Simulation summary

When CaZn4S5 (P3m1) is calculated with r²SCAN, the ΔHf is -1.15 eV per atom. When NiY2Si (P21/m, #11) is calculated with r²SCAN, the V/N is 21.4 Å³ per atom. We ran r²SCAN on BiMg2N (P63/mmc, #194) and found that its ΔHf is -0.62 eV per atom. We ran HSE on CaMg2P2 (P-3m1) and found that its theoretical direct band gap is 3.20 eV. When Ca2Mg(CO3)3 (P-3c1) is calculated with r2SCAN+rVV10, the ΔHf is -2.41 eV per atom. When GeSb4Se8 (F-43m) is calculated with r2SCAN+rVV10, the B0 is 36 GPa. We ran r2SCAN+rVV10 on CdLaCsTe3 (Cmcm, #63) and found that its V/N is 39.3 Å³ per atom. In the lab, it shows a volume of 39.28 Å³/atom (293 K, diffraction). We ran r²SCAN on Pt4Mg7Ca3 (40-3) (C2/m, #12) and found that its surface energy γ is 0.95 J/m2. When BiAgS2 (R-3m, #166) is calculated with r2SCAN, over all directions, the effective mass of electrons is 0.28 m_e. We ran r²SCAN on BaPd4B (Pnma) and found that its G is 40 GPa and its elastic modulus is 106 GPa. When MoAl7Gd8O24 (20-3) (P-1, #2) is calculated with r²SCAN, the ionisation energy is 4.41 eV. We ran r2SCAN+rVV10 on CrSiSe3 (R-3) and found that its E_exf per unit area is 18.4 meV Å⁻². When the (103) surface of CaCu2O4 (I41/amd) is calculated with r2SCAN+U+rVV10, the ionisation energy is 6.00 eV. We ran r²SCAN on WTa18Ge11 (001) (C2, #5) and found that its surface energy γ is 1.77 J/m2. When Mn23RaF48 (P1, #1) is calculated with r2SCAN+U, the magnetic moment per atom is 0.07 μB per atom. We ran HSE on OsSbTe (P21/c, #14) and found that its theoretical direct band gap is 1.91 eV and its theoretical Eg (with SOC) is 1.47 eV. When Nb2TiZnPb4O12 (Pma2, #28) (spin polarization neglected) is calculated with r²SCAN, the ΔHf is -2.22 eV per atom. When Cr3Si-type AlMo3 (211) is calculated with r²SCAN, the work function φ is 4.26 eV. When CuMgVO4 (Cmcm) (element: V) is calculated with PBEsol+U+V (U and V by linear response), the largest magnetic moment on any atom calculated with PBEsol+U+V is 0.00 Bohr magnetons. We ran the study of doping limits (r2SCAN, against HSE06's band edges) on double perovskite BiNdSr2O6 and found that its n-type pinning energy below the CBM is 0.93 eV and its E_pin(p-type) − E_VBM is 1.68 eV. We ran r2SCAN+rVV10 on ordered CdSe0.5S0.5 (P-4m2, #115) and found that its elongation of the equilibrium morphology is 1, its equilibrium morphology flatness is 1.01, its dominant facet family's share of the equilibrium crystal shape (ECS) area is 64 %, its weighted surface energy γ̄ (Wulff shape) is 0.524 J/m2, its 5 nm particle formation energy is -0.635 eV per atom and its ECS sphericity is 0.92. We ran r²SCAN on Ac (110) (Fm-3m, #225) and found that its surface energy γ is 0.68 J/m2. We ran r²SCAN on TcHf15O32 (Cm, #8) and found that its B0 is 245 GPa. We ran r²SCAN on ZnCu2GeTeS3 (001) (Cm, #8) and found that its surface energy γ is 0.42 J/m2. We ran r²SCAN on YIn3S6 (P21/m) and found that its magnetic moment per atom is 0.00 μB per atom. When KAgSe (P4/nmm) is calculated with r2SCAN+rVV10, the G is 15 GPa and the elastic modulus is 40 GPa. When Bi3O4Cl (C2/c, #15) is calculated with HSE, the theoretical E_gap is 3.61 eV. When it is measured, the optical gap is 2.79 eV (at an unstated temperature, on a powder). When CoMnSi2 (100) (P21, #4) is calculated with r²SCAN, the r²SCAN adsorption energy of O is -0.601 eV. When the (321) surface of Cs2Au3Bi5 (Ibam) is calculated with r2SCAN+rVV10, the surface energy γ is 0.44 J/m2. We ran r²SCAN on Rh2NiCr (P4/mmm, #123) (spin polarization neglected) and found that its V/N is 12.4 Å³ per atom. We ran r²SCAN on In2Sc2S (10-17) (R-3m, #166) and found that its surface energy γ is 0.77 J/m2. We ran r2SCAN+rVV10 on Ba2Rh2In (C2/c) and found that its ΔHf is -0.41 eV per atom.